DFT results

With rigid-ion Morse (force field), we obtain for Sr6GeO8 in Fm-3m (remark: without LO-TO splitting) a top zone-centre optical mode of 635 1/cm.

With SevenNet-0 (machine-learned potential), we obtain for AlHO3Sr2 in I4mm (under biaxial strain of -3% in the (110) plane) an energy relative to the unstrained structure of 15.39 meV atom⁻¹ and an average in-plane stress (tensile positive) of -6.455 GPa.

Calculations on HfW2NbSi4 in Pm with MACE-MPA-0 (machine-learned potential) yield a G_VRH of 70.03 GPa, a VRH-averaged elastic modulus E of 186.8 GPa, a Poisson's ratio νH in the Hill approximation of 0.333, a longitudinal acoustic velocity (polycrystalline average) of 5.232 km s⁻¹, a transverse sound velocity vt of the polycrystalline aggregate of 2.616 km s⁻¹ and a Debye characteristic temperature from elastic data of 352.4 K.

With PET-OMAD-S (machine-learned potential), we obtain for Na2LiPb in F-43m a volume of 24.8 Å³ per atom.

Calculations on Ga2SnTe in I-42d with TM yield a heat of formation of -0.08 eV per atom.

With GGA-PBEsol, we obtain for VW in Fd-3m a volume of 14.4 Å³ per atom.

With HSE12s, we obtain for Al3Pd2Pt in P4/mmm a calculated VBM–CBM gap of 0.00 eV.

Calculations on YScSe2 in Cm with LDA yield a density of states N(E) averaged over approximately EF ± 0.4 eV of 0.491 states/eV per atom.

With DD-PBE0, we obtain for Ca4Cl5P in C2/m ([100] axis strained uniaxially by -1%) a calculated VBM–CBM gap of 3.90 eV.

Calculations on CuInOS in R-3m with GGA-PBEsol yield a G_VRH of 15.93 GPa, a VRH-averaged elastic modulus E of 45.64 GPa, a C11 of 151.7 GPa, a C12 of 117.8 GPa, a C13 of 77.46 GPa and a C33 of 170.7 GPa.

Calculations on CuNiO2 in C2/m (under biaxial strain of -1% in the (001) plane) with r2SCAN+rVV10 (remark: doubtful) yield a maximum spin magnetic moment on a single atom of 1.542 μB, an energy relative to the unstrained structure of 1.780 meV atom⁻¹ and an average in-plane stress (tensile positive) of -3.041 GPa.

Calculations on CHfSnZr in P63mc with rVV10 yield a calculated VBM–CBM gap of 0.00 eV.

Calculations on Cl2FLa in C2/c (same cell size and shape as TbFCl2) with HSE yield a calculated minimum direct band gap of 6.507 eV.

Calculations on FH4Li5 in C2/m with RPA@r2SCAN yield a heat of formation of -1.01 eV per atom.

Calculations on C2Ge2Ti3V in P3m1 with HSE yield a density of states N(E) averaged over approximately EF ± 0.2 eV of 0.417 states/eV per atom.

Calculations on Ag2AuIn in P4/mmm with RPA@r2SCAN (remark: doubtful: the cell and its end members may not have kept one structure) yield a formation energy referenced to the Pm-3m phases of Ag3In and Au3In of -43.66 meV atom⁻¹.

Calculations on In7Sn2 in P-31m (+0.8% biaxial strain in the (11-20) plane) with r2SCAN+SOC (remark: doubtful) yield a density of states N(E) averaged over approximately EF ± 0.2 eV of 0.438 states/eV per atom.

Calculations on La3Zn2Ga in P4/mmm with HSE yield an incompressibility of 48 GPa.

Calculations on AgCu3 in Cmmm with rSCAN yield a heat of formation of 0.11 eV per atom.

With GGA-PBEsol, we obtain for Ca2P2O7 in C2/m a calculated minimum direct band gap of 5.513 eV.

With LC-ωPBE, we obtain for SrCaSn2TeS3 in Pm a calculated VBM–CBM gap of 5.54 eV.

With HSE, we obtain for Al2As6Ga3In in Cm a theoretical density of 4.809 g/cm^3, an average nearest-neighbour interatomic distance of 2.469 Å, a cell parameter a of 21.15 Å, a lattice parameter b of 4.066 Å, a unit cell dimension c of 7.045 Å and a β (conventional cell) of 109.4 °.

Calculations on InO3Y in R3c with HSEsol yield a calculated VBM–CBM gap of 4.33 eV. In experiments on InO3Y (P63cm), the band gap is 3.8 eV (powder, diffuse reflectance edge).

Calculations on solid hydrogen peroxide (HO) in P41212 with PET-OMat-S+D3(BJ) (machine-learned potential) yield a volume of 7.8 Å³ per atom. Measurements on it find a volume of 8.24 Å³/atom (diffraction).